Simulation summary

MgScZr2 (P4mm); MS0; volume 23.4 Å³ per atom
Ba2GaO3Br (#129); MACE-MPA-0+D3(BJ) (machine-learned potential); volume 18.9 Å³ per atom
SnFCl (#129); PBEsol+U; volume 18.8 Å³ per atom [observed: SnFCl (Pnma): volume 22.59 Å³/atom (diffraction)]
MoNiSi2 (P4/nmm); DFT (PBEsol); volume 12.8 Å³ per atom
ScAgCuIn (#216); OFR2; volume 17.4 Å³ per atom
Co4Pt5 (#139); DFT (r2SCAN); volume 13.6 Å³ per atom
L12 TaCo3; vdW-DF3-opt1; volume 11.6 Å³ per atom [observed: volume 12.36 Å³/atom (diffraction)]
MgBe3Se4 (#215); DFT (r2SCAN); volume 19.4 Å³ per atom